1. Ga4Ba3O9 (#2): r²SCAN theoretical density 5.17 g/cm^3, formation energy ΔE_cp relative to the most competing phases -19 meV per atom, cohesive energy per atom 5.22 eV atom⁻¹
2. VCaO2 (#166): r2SCAN+U, with HSE06's ε∞ static dielectric constant κ 9.8
3. cotunnite HfO2 (Pnma): Boltzmann equation in the hybrid HSE06 HSE06 BTE fraction of phonon thermal conductivity arising from intermode tunneling at 300 K 6.77 %, κ_L anisotropy (max/min) at 300 K from the HSE06 phonon BTE 1.43, HSE06-BTE phonon thermal conductivity at 300 K, minimised over all directions 5.73 W m-1 K-1, mean relative phonon linewidth at 300 K (HSE06) 2.3 %, κ_l,avg (HSE06, T = 300 K) 7.09 W m-1 K-1; vs lab value: HfO2 (phase not stated): thermal conductivity = 1.67 W/(m K) (311 K)
4. ZnAg2SiS4 (#7): HSE06 calculated minimum direct band gap 3.04 eV, theoretical density 4.29 g/cm^3, formation energy ΔE_cp relative to the most competing phases -20 meV per atom; vs lab value: optical gap = 3.28 eV (at an unstated temperature, by diffuse reflectance spectroscopy), density = 4.366 g/cm³ (monoclinic, calculated from X-ray cell)
5. In2CdSe2S2 (#111): DD-r2SCANH with spin-orbit coupling excess of the smallest direct bandgap over the fundamental bandgap at the DD-r2SCANH level 0.00 eV
6. CoY3O6 (#36), temperature: 300: Boltzmann equation in the hybrid HSE06 average phonon linewidth as a percentage of frequency at 300 K from a BTE calculation at the HSE06 level 2.63 %, HSE06 BTE fraction of phonon thermal conductivity arising from intermode tunneling at 300 K 13.16 %
7. alpha-SrSiO3 (C2/c): r²SCAN theoretical density 3.65 g/cm^3, formation energy ΔE_cp relative to the most competing phases -57 meV per atom, cohesive energy per atom 6.27 eV atom⁻¹; vs lab value: density = 3.65 g/cm³ (monoclinic)
8. ZnO (#216): Boltzmann equation in r2SCAN wave-like tunneling fraction of the lattice thermal conductivity at 300 K from the Boltzmann transport equation with r2SCAN 0.50 %, ratio of maximum to minimum directional lattice thermal conductivity at 300 K from the Boltzmann transport equation with the r2SCAN functional 1.00, lowest directional κ_L at 300 K (r2SCAN, phonon BTE) 52.96 W m-1 K-1, mean phonon Γ/ω at 300 K (r2SCAN BTE) 0.72 %, average κ_L (r2SCAN, 300 K) 53.0 W m-1 K-1; vs lab value: ZnO (hexagonal, P63mc): thermal conductivity = 54 W/(m K) (300 K, mean over crystal axes)
9. In2MgGeN4(1 1 2) surface (#121): r²SCAN (remark: may be polar) γ_surf 2.14 J/m^2
10. Mn9Zn3O16 (#115): derived from displacements and Berry phases for the dielectric response (r2SCAN) mean polar phonon frequency 298 cm^-1
11. SnGdTe (#129): r²SCAN (remark: the magnetic order is undecided) ferromagnetic stabilization energy relative to the lowest competing magnetic order -2.2 meV per magnetic atom
12. Heusler Ni2LiGe: r²SCAN incompressibility 148 GPa
13. Ho2O2CN2 (#164): r2SCAN+rVV10 (remark: 4f levels left out) calculated band gap E_g 4.27 eV
14. InScS3(1 0 0) surface (#70): r²SCAN γ_surf 0.40 J/m^2
15. elpasolite InKCs2F6: r²SCAN atomic volume 19.8 Å3/atom
16. AuLuO2 (#166), temperature: 300, mass of: Au, mass: 63.5: Boltzmann equation in the hybrid HSE06, with Au's mass set to 63.5 wave-like tunneling fraction of κ_L at 300 K from the HSE06 Boltzmann transport equation with one element's atomic mass altered 0.47 %, HSE06-BTE ratio of four-phonon to total scattering for heat-conducting modes at T = 300 K, with the mass of one atomic species altered 13.3 %, κ_L-weighted median phonon MFP at 300 K (HSE06 BTE, one element's atomic mass modified) 176.7 nm, a-axis lattice thermal conductivity at 300 K (BTE, HSE06, atomic mass of one element modified) 17.93 W m-1 K-1, κ_L along b at 300 K (BTE, HSE06, one element's mass modified) 17.93 W m-1 K-1, κ_lat,c (300 K, BTE, HSE06, mass substitution on one element) 24.19 W m-1 K-1
17. Al4ZnCa3O10 (#29): r²SCAN atomic volume 12.7 Å3/atom
18. CdSiN2 (#33), temperature: 900: r²SCAN c-axis lattice thermal conductivity at 900 K from the Boltzmann transport equation with r2SCAN 7.51 W m-1 K-1
19. Na3WN3 (Cc): r²SCAN incompressibility 58 GPa
20. CoZnSi2O6 (#15): HSE06, on the structure from r2SCAN+U, of the electrons alone, at long wavelengths optical anisotropy Δn 0.048, optical index n 1.736
21. Co2AsTe2 (#194): r2SCAN+rVV10 incompressibility 58 GPa
22. MgAs2O6 (#162): HSE06 calculated band gap E_g 5.46 eV
23. AlRhCa (#62): r²SCAN theoretical density 4.86 g/cm^3, formation energy ΔE_cp relative to the most competing phases 75 meV per atom, cohesive energy per atom 4.41 eV atom⁻¹, Fermi-level density of states 0.48 per eV per atom
24. antifluorite Rb2S: r²SCAN incompressibility 18 GPa